When a cubic MgS2(001) slab [No. 205] (9.1 Å film) is calculated with LAK, the ionization potential is 5.92 eV.

We ran r2SCAN+D4 on a monoclinic ordered Cd0.8Zn0.2Se0.2Te0.8(010) slab [No. 8] (6.7 Å film) and found that its ionization potential is 5.57 eV.

We ran PBEsol on the (010) surface of Al3PAs2 [Cmc21] (10.3 Å film) and found that its ionization potential is 5.48 eV.

We ran HSE03 on a monoclinic Fr2Na3I5(010) slab [No. 12] (4.9 Å film) and found that its ionization potential is 5.82 eV.

We ran HSE03 on the (010) surface of InNbO4 [P2/c] (11.6 Å film) and found that its ionization potential is 7.87 eV.

We ran MS-PBEl on a cubic RbBaHgBi(110) slab [No. 216] (5.9 Å film) and found that its ionization potential is 2.73 eV.

We ran mTASK on an orthorhombic Cs2PdS2(010) slab [No. 71] (18.4 Å film) and found that its ionization potential is 3.35 eV.

When a monoclinic SrIn2I4(100) slab [No. 12] (12.2 Å film) is calculated with r2SCAN+D4, the ionization potential is 5.83 eV.

When an atomically thin sheet of monoclinic Bi2Sb4Se3Te6 [No. 8] (2 layers) is calculated with r2SCAN+D3(BJ)-ATM (remark: doubtful), the ionization potential is 5.11 eV.

When the (10-11) surface of CaZrO3 [R-3] (9.2 Å film) is calculated with r2SCAN, the ionization potential is 5.39 eV.

We ran HSE06 on an atomically thin sheet of monoclinic GeSeTe [No. 11] (1 layer) and found that its ionization potential is 4.73 eV.

We ran HISS on a trigonal ordered Cd0.75Hg0.25Te(11-20) slab [No. 156] (9.2 Å film) and found that its ionization potential is 6.03 eV.

We ran r2SCAN+SOC on the (001) surface of SrPo [Fm-3m] (10.1 Å film) and found that its ionization potential is 3.85 eV.

When a hexagonal YH3O3(10-10) slab [No. 176] (10.8 Å film) is calculated with WC, the ionization potential is 5.62 eV.

We ran r2SCAN on the (001) surface of Rb2HgGeSe4 [I-42m] (6.9 Å film) and found that its ionization potential is 5.72 eV.

We ran HISS+SOC on an orthorhombic Rb2MgHF3(100) slab [No. 71] (6.1 Å film) and found that its ionization potential is 5.70 eV.

We ran HSE12 on a LiTiSi2O6 pyroxene(001) slab (5.0 Å film) and found that its ionization potential is 6.56 eV.

When an orthorhombic CsBeF3(001) slab [No. 19] (12.9 Å film) is calculated with HISS, the ionization potential is 9.57 eV.

When an orthorhombic AgInSe2(010) slab (12.8 Å film) is calculated with TASK, the ionization potential is 5.71 eV.

We ran r2SCAN on an atomically thin sheet of ordered GaTe0.5S0.5 (remark: doubtful) and found that its ionization potential is 5.08 eV.

We ran HISS on the (11-20) surface of Rb2YScS4 [P-3m1] (5.9 Å film) and found that its ionization potential is 4.93 eV.

We ran HSE06 on a monoclinic Ag2PbBr4(110) slab [No. 12] (4.2 Å film) and found that its ionization potential is 6.98 eV.

When the (010) surface of Zr2NiS4 [Cm] (7.3 Å film) is calculated with HSE06, the ionization potential is 5.31 eV.

When a tetragonal Hg2SiTe4(101) slab [No. 121] (5.6 Å film) is calculated with HISS, the ionization potential is 6.05 eV.

When a rhombohedral RbNdS2(11-20) slab [No. 166] (4.1 Å film) is calculated with HSEsol, the ionization potential is 5.38 eV.

When a trigonal SrSn2Te3(11-20) slab [No. 164] (6.8 Å film) is calculated with r2SCAN, the ionization potential is 4.13 eV.

Measurements on SrTiO3 (cubic perovskite, Pm-3m) find an ionisation energy of 7.5 eV ((001) face, photoelectron spectroscopy). We ran PBEsol+U on a rhombohedral SrTiO3(10-11) slab [No. 148] (4.4 Å film) and found that its ionization potential is 4.61 eV.

When the (010) surface of YCuO3 [Pbcm] (12.1 Å film) is calculated with HSE06, the ionization potential is 6.38 eV.

We ran r2SCAN+rVV10 on an atomically thin sheet of CdI2-type SiS2 (3 layers) and found that its ionization potential is 6.75 eV.

We ran PBEsol on an orthorhombic Mg3S2Se(100) slab [No. 71] (7.4 Å film) and found that its ionization potential is 5.19 eV.

When a sheet of YPSe4 [P-1] (1 layer) is calculated with rVV10, the ionization potential is 6.06 eV.

We ran r2SCAN on the (010) surface of Rb2AgCl7 [C2/m] (6.9 Å film) and found that its ionization potential is 7.22 eV.